Simulation summary

- TiSSe, sheet: PBE density of states within about 0.2 eV of the Fermi level 0.273 states/eV per atom, mean in-plane Young's modulus of the sheet 62.39 N/m
- Te-I, +1.5% biaxial strain in the (10-10) plane: SevenNet-0+D3(BJ) (machine-learned potential) (remark: doubtful) volume 31.0 Å³/atom [experimental value: unstrained Te (P3121): volume 34.00 Å³/atom (diffraction)]
- La1 Te3, two-dimensional structure, +1% biaxial strain in its plane: PET-MAD-S 1.6 (machine-learned potential) energy relative to the unstrained cell 2.509 meV/atom, mean in-plane stress, positive in tension 1.580 N/m
- hexagonal Bi1 Se1 (P6_3/mmc): PBE+D3(BJ) calculated band gap 0.00 eV
- monoclinic O2 Sn1 (Cc): PBE mean distance from the Sn site to its 4 nearest neighbours 1.959 Å
- tetragonal Hf1 O4 Ti1 (I-4m2): PBE lattice constant a 3.911 Å, lattice constant c 10.15 Å, density 6.213 g/cm³, mean distance to the nearest neighbour 1.997 Å [experimental value: Hf1 O4 Ti1 (Pbcn): density 7.21 g/cm³]
- δ3-MoN, +1% uniaxial strain along [0001]: WC density of states within about 0.4 eV of the Fermi level 0.420 states/eV per atom
- CaCu5-type YCu5 (P6/mmm), -0.5% biaxial strain in the (0001) plane: optB88-vdW volume 14.5 Å³/atom [experimental value: unstrained YCu5 (P6/mmm): volume 14.76 Å³/atom (diffraction)]